Computed values

B3LYP predicts that NaInO$_{2}$ (sodium indate) (R$\bar{3}$m) has a formation energy per atom of -1.77 eV/atom.

Experimentally, ThRh3 (Pm-3m) has a formation enthalpy of -321.7 kJ/mol (cubic, 298 K). revPBE predicts that L12 ThRh$_{3}$ has a formation energy per atom of -0.70 eV/atom.

B3LYP gives MgCr$_{2}$O$_{4}$ (magnesium chromite) (Cmcm) an effective isotropic shear modulus μ of 94.9 GPa, an isotropic modulus of elasticity E of 244 GPa, a polycrystalline Poisson's ratio ν of 0.288, a C$_{11}$ of 394 GPa, a C$_{12}$ of 104 GPa and a C$_{13}$ of 66.9 GPa.

Experiment gives Ru (P63/mmc) a shear modulus of 172 GPa, a Young's modulus of 432 GPa (hcp), a Poisson's ratio of 0.25 (hcp), a C11 of 562.6 GPa (hcp, single crystal, 298 K, adiabatic), a C12 of 187.4 GPa (hexagonal, single crystal, 293 K, ultrasonic) and a C13 of 168 GPa (hcp, 300 K). PBE0 gives hcp elemental ruthenium (P6$_{3}$/mmc) an effective isotropic shear modulus μ of 240 GPa, an isotropic modulus of elasticity E of 593 GPa, a polycrystalline Poisson's ratio ν of 0.233, a C$_{11}$ of 682 GPa, a C$_{12}$ of 202 GPa and a C$_{13}$ of 203 GPa.

Measurements on Ba3 Ge1 S5 (Pnma) find a band gap of 3.0 eV (orthorhombic, single crystal). G0W0@r2SCAN predicts that Ba3 Ge1 S5 (Pnma) (structure relaxed with r2SCAN+rVV10) has a calculated electronic band gap of 3.82 eV.

PBE0 predicts that chalcopyrite copper iron disulfide (remark: without LO-TO splitting) has a highest optical phonon frequency at Γ of 358 cm-1.

AM05 predicts that Cs3Sb2I9 (P-3m1) has a formation energy per atom of -0.89 eV/atom.

r2SCAN0 gives S11 Ta2 Tl4 (P$\bar{1}$) a calculated electronic band gap of 3.16 eV.

Experiment gives Sb2Se3 (Pnma) a = 11.781, b = 3.977, c = 11.631 Å (powder X-ray diffraction, on the paper's own axes). r2SCAN+D4 predicts that orthorhombic diantimony triselenide (Pnma) has a cell parameter a of 12.098 angstrom, a unit-cell parameter b of 3.989 angstrom and a c of 11.634 angstrom.

In experiments on FeI2 (P-3m1), the ordered moment is 3.7 μB (for Fe). BEEF-vdW gives CdI2-type iron diiodide a spin moment of iron of 3.44 Bohr magnetons.

When Be2B (Fm-3m) is measured, the volume is 8.49 Å³/atom (diffraction). PBEsol gives antifluorite diberyllium boride a cell volume per atom of 7.9 Å^3/atom.

B3LYP predicts that MoPt2-type VPt$_{2}$ (remark: in its own antiferromagnetic order) has a net spin moment of 0.00 μB per atom.

Experimentally, ZnGeP2 (I-42d) has a volume of 20.05 Å³/atom (diffraction). B3LYP predicts that chalcopyrite zinc germanium diphosphide (I$\bar{4}$2d) has a cell volume per atom of 20.9 Å^3/atom.

Experimentally, Ir1 Mn1 Sn1 (F-43m) has a = 6.182 Å (diffraction). SCAN gives Ir1 Mn1 Sn1 (F$\bar{4}$3m) a cell parameter a of 6.099 angstrom.

r2SCAN0 predicts that lacunar spinel GaNb$_{4}$S$_{8}$ has a calculated direct gap E$_{g}$^dir of 2.17 eV.

When GaN (P63mc) is measured, the band gap is 3.42 eV (wurtzite, 300 K). r2SCAN with independent particles and HSE06's gap, where absorption reaches 1 per μm predicts that α-gallium mononitride (with r2SCAN cell and atomic positions) has a calculated E$_{g}$^opt of 3.22 eV.